DFT results

When Ta2O5 [I4/mmm] (at 5 GPa) is calculated with GGA-PBEsol, the volume is 18 Å3/atom. Experiment gives Ta2O5 (Pmmm) at ambient pressure a volume of 12.73 Å³/atom (diffraction).
When YAl2N3 [No. 164] is calculated with LDA, the reciprocal of the direction-averaged inverse hole effective mass is 0.436 m_0.
When a two-dimensional (2D) nanosheet of HfSnSeS3 (-0.8% in-plane uniaxial strain perpendicular to the shortest lattice vector) is calculated with PET-OMat-S (machine-learned potential), the energy difference ΔE with respect to the unstrained lattice is 0.425 meV per atom and the uniaxial stress as force per unit width (positive for tension) is -0.437 N/m.
We ran vdW-DF-C09 on 2H-silicon carbide (from an initial WZ structure) (remark: doubtful: it includes the strain energy of another functional's geometry) and found that its formation energy is -0.3 eV atom⁻¹. In the lab, SiC (β, cubic, F-43m) shows a formation enthalpy of -65.3 kJ/mol (298 K).
When Sc2GaN3 [No. 164] (uniaxial [11-20] strain of -2.4%) is calculated with LDA, the volume is 10 Å3/atom.
When ScTaAl2As2 [No. 22] is calculated with AM05, the calculated bandgap is 0.0 eV.
We ran SevenNet-0 (machine-learned potential) on Nb4Co7Cu [No. 10] and found that its VRH shear modulus G is 53.09 GPa and its VRH Young's modulus is 146.4 GPa.
We ran PBE+D3(BJ) on MgH4ZnO4 [No. 10] (-1.2% equibiaxial strain in (100)) (remark: without LO-TO splitting) and found that its top zone-centre optical mode is 3726 cm-1.
When InLiH2F2 [No. 160] (at 8 GPa) is calculated with rSCAN, the calculated bandgap is 2.6 eV.
When La2Pd4Ga3Al3 [No. 191] is calculated with GGA-PBEsol, the formation energy is -0.8 eV atom⁻¹.
When tetragonal barium titanium oxide [No. 99] (+1.5% (001) biaxial strain, out-of-plane dimension fixed) is calculated with GGA-PBEsol (remark: without LO-TO splitting), the top zone-centre optical mode is 511 cm-1. Experiment gives unstrained BaTiO3 (tetragonal perovskite, P4mm) a highest zone-centre phonon of 520 cm⁻¹ (powder, 300 K, Raman spectroscopy).
We ran PET-OMAD-S (machine-learned potential) on HfTi3Si2Ge2 [No. 6] (uniaxial [100] strain of -1.2%) and found that its energy difference ΔE with respect to the unstrained lattice is 1.722 meV per atom and its uniaxial normal stress (compression negative) is -2.950 GPa.
When Pt2AgCu3 [No. 6] is calculated with EAM (force field), the VRH shear modulus G is 43.43 GPa, the VRH Young's modulus is 118.3 GPa, the Hill-averaged Poisson ratio is 0.362, the longitudinal wave velocity of the polycrystalline aggregate is 3.774 km s⁻¹, the transverse sound velocity vt of the polycrystalline aggregate is 1.756 km s⁻¹ and the θD^el is 247.0 K.
We ran LDA on MoReSn2S8 [No. 25] (uniaxial [001] strain of -0.5%) and found that its calculated bandgap is 0.0 eV.
We ran LDA on Ga4TeSe2S [R3m] and found that its bulk modulus is 32 GPa.
We ran GGA-PBE on rhombohedral Sb [R-3m] (-1.5% biaxial strain in the (0001) plane) (remark: doubtful) and found that its mean density of states in a window of roughly ±0.2 eV centred on EF is 0.106 states/eV per atom.